Simulation summary

| crystal | symmetry | case | method | remark | result | lab value |
|---|---|---|---|---|---|---|
| ZrCu | Pm-3m | - | EAM (force field) | - | shear modulus (Hill average) 40.53 GPa; Young's modulus (Hill average) 108.2 GPa; elastic constant C11 134.2 GPa; elastic constant C12 97.30 GPa; elastic constant C44 68.11 GPa; Poisson's ratio (Hill average) 0.335 | ZrCu (amorphous): shear modulus 31.3 GPa, Young's modulus 85.3 GPa (293 K), Poisson's ratio 0.36 (metallic glass) |
| RuGe | Pm-3m, cubic | +2.4% strain along [001], no Poisson relaxation | GGA-PBEsol | - | mean distance to the nearest neighbour 2.618 Å; shortest distance from Ge to its first shell of neighbours 2.618 Å; longest distance from Ge to its first shell of neighbours 2.618 Å | - |
| InSnCuAu | P3m1, trigonal | - | GGA-PBE | - | formation energy -0.13 eV per atom | - |
| Ir2Co | P-3m1, trigonal | under biaxial strain of +3% in the (0001) plane, other dimensions fixed | GGA-PBEsol | - | mean distance to the nearest neighbour 2.593 Å; shortest distance from Co to its first shell of neighbours 2.593 Å; longest distance from Co to its first shell of neighbours 2.743 Å | - |
| α-Ti | P63/mmc | - | GFN1-xTB (tight binding) | - | volume 18.2 Å³ per atom | volume 17.64 Å³/atom (diffraction) |
| Pd2GeSi | Pmn2_1, orthorhombic | under biaxial strain of -3% in the (010) plane, other dimensions fixed | GGA-PBEsol | - | mean distance to the nearest neighbour 2.442 Å; shortest distance from Si to its first shell of neighbours 2.404 Å; longest distance from Si to its first shell of neighbours 2.796 Å | - |
| Pb6SSe2Te3 | P3m1, trigonal | - | rev-vdW-DF2 | - | electron effective mass 0.36 electron masses | - |
| Ta4Co7Cu | C2/m | -1% biaxial strain in the (100) plane | AM05 | - | volume 12.1 Å³ per atom | - |
| Al8NiTiPt2Co4 | Imm2, orthorhombic | under biaxial strain of +3% in the (001) plane, other dimensions fixed | PET-MAD-S 1.6 (machine-learned potential) | - | energy relative to the unstrained cell 24.43 meV/atom; mean in-plane stress, positive in tension 9.428 GPa | - |
| Li6CuGa | P-6m2 | - | DFT-LDA | without LO-TO splitting | highest zone-center phonon 469 cm⁻¹ | - |
| Pd3Ni5 | I4/mmm, tetragonal | under biaxial strain of +1% in the (001) plane, other dimensions fixed | GGA-PBE | - | mean distance to the nearest neighbour 2.620 Å; shortest distance from Pd to its first shell of neighbours 2.620 Å; longest distance from Pd to its first shell of neighbours 2.676 Å | - |
| ZrPbO3 | P4mm, tetragonal | +3.6% biaxial strain parallel to (100) | r²SCAN | - | energy relative to the unstrained cell 23.55 meV/atom; mean in-plane stress, positive in tension 6.360 GPa | - |
| CsO3Cl | Pmn2_1, orthorhombic | +3% biaxial strain parallel to (100) | HSE06@PBE | - | calculated band gap 7.05 eV | - |
| Re2Zn2O7 | Fd-3m, cubic | - | PET-OMat-S (machine-learned potential) | - | lowest optical phonon at the zone centre (negative if imaginary) -224.3 cm⁻¹ | - |
| Ga3AlAs4 | Amm2 | at 2 GPa | PET-OMat-S (machine-learned potential) | without LO-TO splitting | highest zone-center phonon 361 cm⁻¹ | - |
| Ga2TeSe | R3m, rhombohedral | - | GGA-PBE | - | calculated smallest direct gap 0.295 eV | GaTe0.5Se0.5 (alloy, monoclinic, C2/m): band gap 1.8 eV (nanostructure, photoluminescence) |